{"compound": "orthorhombic SiS2", "space_group": "Ibam", "system": "-1.5% uniaxial strain along [100]", "method": "DD-RSH-CAM", "calculated smallest direct gap [eV]": 5.672}
{"compound": "beta-Cu2HgI4", "system": "+3% uniaxial strain along [001], other dimensions held", "method": "RS-DDH", "calculated smallest direct gap [eV]": 2.046, "experiment": "Cu2HgI4 (I-42m): band gap = 1.96 eV (film, optical measurement)"}
{"compound": "SnS2", "space_group": "R-3m", "system": "on the lattice of ZrS2", "method": "r2SCAN+rVV10", "calculated smallest direct gap [eV]": 1.535, "experiment": "unstrained SnS2 (P-3m1): smallest direct gap = 2.88 eV (optical measurement)"}
{"compound": "RbGaAsH", "space_group": "P3m1, trigonal", "method": "DD-r2SCANH", "calculated smallest direct gap [eV]": 1.930}
{"compound": "RbKZnSn", "space_group": "P2_1/m, monoclinic", "system": "+3.6% biaxial strain in the (001) plane, other dimensions held", "method": "GGA-PBEsol", "calculated smallest direct gap [eV]": 0.599}
{"compound": "ZnAl2SeS3", "space_group": "Cm, monoclinic", "method": "HISS", "calculated smallest direct gap [eV]": 4.102}
{"compound": "SrCaSSe", "space_group": "R3m, rhombohedral", "method": "revM11", "calculated smallest direct gap [eV]": 8.827}
{"compound": "Zn3SSe2", "space_group": "I-4m2, tetragonal", "method": "GW (G₀W₀@r2SCAN)", "calculated smallest direct gap [eV]": 2.844}
{"compound": "Cs2RbRhCl6", "space_group": "Fm-3m, cubic", "method": "HSE", "calculated smallest direct gap [eV]": 3.540}
{"compound": "Sn4ZrS5Se5", "space_group": "P3m1", "method": "rVV10", "calculated smallest direct gap [eV]": 0.722}
{"compound": "HfTe2", "space_group": "P6_3mc, hexagonal", "system": "+2% biaxial strain in the (0001) plane", "method": "r2SCAN+rVV10", "remark": "doubtful: the gap is so narrow that the bands may be crossed or inverted", "calculated smallest direct gap [eV]": 0.833}
{"compound": "Sr2AlGeP", "space_group": "P2_1/m, monoclinic", "method": "r²SCAN", "calculated smallest direct gap [eV]": 0.206}
{"compound": "B3PAsSb", "space_group": "Imm2", "method": "B1WC", "calculated smallest direct gap [eV]": 1.370}
{"compound": "ZrSe2I2", "space_group": "C2/m, monoclinic", "method": "evGW@r2SCAN", "calculated smallest direct gap [eV]": 2.613}
{"compound": "KLiTe", "space_group": "P4/nmm", "method": "GW (G₀W₀@PBE)", "calculated smallest direct gap [eV]": 3.872}
{"compound": "InAl3N2P2", "space_group": "P3m1", "system": "on the lattice of GaAl3N2P2", "method": "HSE", "calculated smallest direct gap [eV]": 0.454}
{"compound": "alpha-PbO2", "system": "+3.6% shear strain between [001] and [100]", "method": "HSE", "calculated smallest direct gap [eV]": 0.381, "energy relative to the unstrained cell [meV/atom]": 3.179, "shear stress [GPa]": 2.103}
{"compound": "Sr2Hf3S8", "space_group": "C2/m, monoclinic", "system": "at 6 GPa", "method": "DD-r2SCANH", "calculated smallest direct gap [eV]": 2.942}
{"compound": "Ba3O2Te", "space_group": "P-3m1, trigonal", "method": "HSE", "calculated smallest direct gap [eV]": 1.951}
{"compound": "CdZn3S3Te", "space_group": "P3m1, trigonal", "system": "at 0.5 GPa", "method": "GGA-PBEsol", "calculated smallest direct gap [eV]": 0.177}
{"compound": "Al4P2AsSb", "space_group": "P3m1, trigonal", "method": "HSE", "calculated smallest direct gap [eV]": 1.151, "hole mass (harmonic mean over directions) [m_e]": 0.278}
{"compound": "ordered Sn0.5Si0.5S2", "space_group": "I-4, tetragonal", "system": "on the lattice of GeSiS4", "method": "revPBE0", "calculated smallest direct gap [eV]": 4.084}
{"compound": "MgO", "system": "-2% uniaxial strain along [001]", "method": "HSE", "calculated smallest direct gap [eV]": 6.678, "experiment": "unstrained MgO (rock-salt, Fm-3m): band gap = 7.8 eV (approximate)"}
{"compound": "Ag2ScF5", "space_group": "Immm", "system": "at 6 GPa", "method": "GGA-PBEsol", "calculated smallest direct gap [eV]": 1.448}